Computed values

When the (001) surface of ScTi5Co6 (Immm) (6.3 Å film) is calculated with DFT (r2SCAN) (remark: doubtful), the average nearest-neighbor distance is 2.542 Å, the separation of the film's two opposite outermost atomic planes is 4.347 Å and the minimum interatomic distance is 2.473 Å. When Pd7WAl16 (P4/mmm) (far pair) is calculated with vdW-DF3-opt1, the near-Fermi-level density of states (DOS, window half-width ≈ 0.4 eV) is 0.408 states/eV per atom. We ran DFT-LDA on a Si dopant on a Ge site (4-fold site) in CeIrGe₃ (I4mm, tetragonal) (1 in 15) and found that its near-Fermi-level density of states (DOS, window half-width ≈ 0.4 eV) is 2.156 states/eV per atom, its spin polarisation in the vicinity of the Fermi level is 37.40 %, its net spin magnetisation per cell is 2.435 μB and its maximum spin magnetic moment on a single atom is 0.490 μB. When BaYCo₄P₄(101) (P4/mmm, tetragonal) (7.0 Å film) is calculated with HISS, the computed band gap is 0.00 eV. We ran optB88-vdW on Sc₄Cu₂ZnAl (R3̄m, rhombohedral) and found that its near-Fermi-level density of states (DOS, window half-width ≈ 0.4 eV) is 0.919 states/eV per atom. When RbGaBiH (P3m1, trigonal) is calculated with SG4, the elastic stiffness coefficient c33 is 24.86 GPa, the elastic stiffness coefficient c44 is 12.15 GPa and the Voigt-Reuss-Hill Poisson ratio ν_VRH is 0.257. When the neutral Fe self-interstitial in alpha-iron(II) molybdate (24-atom cell) is calculated with DFT (r2SCAN) (remark: doubtful), the near-Fermi-level density of states (DOS, window half-width ≈ 0.4 eV) is 0.297 states/eV per atom, the spin polarisation in the vicinity of the Fermi level is -99.82 %, the net spin magnetisation per cell is 18 μB and the maximum spin magnetic moment on a single atom is 3.635 μB. We ran DFT (PBEsol) on a (100) film of CaAu2In2 (about 9 Å thick (on the ordered crystal's own axes)) and found that its WF is 3.96 eV. We ran PET-OMat-S (machine-learned potential) on the (100) surface of AuSn5P4 (I4/mmm) (7.8 Å film) and found that its γ_surf is 0.38 J/m2. When a Ta dopant on a Ti site (site 1 of 7) in Ti₁₃Nb₃ (Amm2, orthorhombic) (1 in 26) is calculated with DFT (PBEsol), the substitution energy is 0.08 eV. We ran DFT (r2SCAN) on neutral Si on the Ti site in TiFeSi (P6̄2m, hexagonal) (27-atom cell, from the pure elements) (remark: doubtful) and found that its ΔEf is 2.52 eV. We ran DFT-LDA on Zr2GaC (R-3m) and found that its near-Fermi-level density of states (DOS, window half-width ≈ 0.4 eV) is 0.387 states/eV per atom. When the neutral Pd vacancy (14-fold site) in MgTi₂Pd₄Zn (R3̄m, rhombohedral) (32-atom cell, from the pure elements) is calculated with r2SCAN+SOC, the ΔEf is 1.75 eV. When neutral Au on the In site in Sc₂Au₃In (P3̄m1, trigonal) (36-atom cell, from the pure elements) is calculated with MACE-MPA-0 (machine-learned potential), the ΔEf is 0.13 eV. When Sc substituting for Mg in chalcopyrite MgSiAs2 (I-42d) (1 in 16) is calculated with hybrid DFT (HSE06) (remark: doubtful: the k-mesh, or the interpolation on it, may be too coarse), the computed width of the largest electronic gap close to EF is 1.572 eV and the maximum spin magnetic moment on a single atom is 0.046 μB. Experimentally, undoped MgSiAs2 (I-42d) has an optical gap of 1.83 eV (at an unstated temperature). When Cu₂HfSe₃ (P2₁/m, monoclinic) is calculated with DFT (PBEsol), the strong-absorption onset (α = 10 μm⁻¹) is 1.503 eV, the reflectance R at λ = 589 nm is 41.46 %, the index of refraction n for 589 nm light is 3.890, the k at 589 nm is 1.634, the index of refraction n for 193 nm light is 1.998 and the k at 193 nm is 1.801. We ran DFT (r2SCAN) on the neutral Zn vacancy (site 3 of 3) in Zr₄NbZn₅ (P4/mmm, tetragonal) (40-atom cell) and found that its near-Fermi-level density of states (DOS, window half-width ≈ 0.4 eV) is 0.626 states/eV per atom. We ran sX-LDA on a sheet of YbOBr (ytterbium oxybromide) (P4/nmm, tetragonal) (3 layers) (remark: 4f levels left out) and found that its valence band maximum below the vacuum level is 8.08 eV. When neutral Si on the Ti site in HfTiMoSi₆ (P2, monoclinic) (36-atom cell) is calculated with r2SCAN+SOC, the near-Fermi-level density of states (DOS, window half-width ≈ 0.4 eV) is 0.298 states/eV per atom. When Al substituting for V in Sr3V2O8 (R-3m) (1 in 8) is calculated with N12-SX, the computed width of the largest electronic gap close to EF is 3.373 eV, the computed electronic gap between occupied and empty levels is 1.588 eV, the net spin magnetisation per cell is 2 μB and the maximum spin magnetic moment on a single atom is 0.516 μB. In experiments on undoped Sr3V2O8 (rhombohedral, R-3m), the optical gap is 3.85 eV (fundamental absorption boundary, optical absorption). When YPd6Al (P4/mmm) is calculated with DFT (PBEsol), the near-Fermi-level density of states (DOS, window half-width ≈ 0.4 eV) is 0.668 states/eV per atom. We ran DFT-LDA on Mg₂C₃ (magnesium sesquicarbide) (C2/m, monoclinic) and found that its computed min. direct gap is 2.331 eV. We ran DFT (PBEsol) on Ni₃AgSn₂Sb(010) (Cm, monoclinic) (8.2 Å film) and found that its γ_surf is 1.10 J/m2. We ran optB88-vdW on GeSc₂Te₄ (I4̄m2, tetragonal) and found that its mean atomic volume is 29.8 A^3/atom. We ran DFT (PBEsol) on the (11-20) surface of RbDyO2 (R-3m) (6.9 Å film) and found that its magnetization M is 1.25 μB per atom. When the (110) surface of NiAu2Zn (P4mm) (4.0 Å film) is calculated with DFT (PBEsol) (remark: doubtful), the near-Fermi-level density of states (DOS, window half-width ≈ 0.2 eV) is 0.573 states/eV per atom. When the (100) surface of Pu2Pd2In (P4/mbm) (11.1 Å film) is calculated with DFT-LDA (remark: not the ground state; doubtful: it includes the strain energy of another functional's geometry), the γ_surf is 1.56 J/m2. When BaSrY₂O₅ (Cm, monoclinic) is calculated with HSE06+BSE, the lowest direct exciton binding energy is 0.512 eV and the index of refraction at 589 nm (excitons included) is 2.065. We ran hybrid DFT (HSE06) on Y₂Sc₄Sn₃O₂ (I4/mmm, tetragonal) (remark: doubtful: it includes the strain energy of another functional's geometry) and found that its formation energy per atom is -1.67 eV atom⁻¹. We ran DFT-LDA on Heusler FeCo2Ge (Fm-3m) and found that its near-Fermi-level density of states (DOS, window half-width ≈ 0.4 eV) is 1.290 states/eV per atom and its maximum spin magnetic moment on a single atom is 2.649 μB. We ran mBEEF on a P dopant on a Te site (next to 3 Cd and 1 Hg) in MgCdHg₃Te₅ (Cm, monoclinic) (1 in 15) (remark: doubtful: it includes the strain energy of another functional's geometry) and found that its substitution energy is 1.51 eV. When the (001) surface of Ba2Pb (Pnma) (21.2 Å film) is calculated with r2SCAN+rVV10, the WF is 2.85 eV.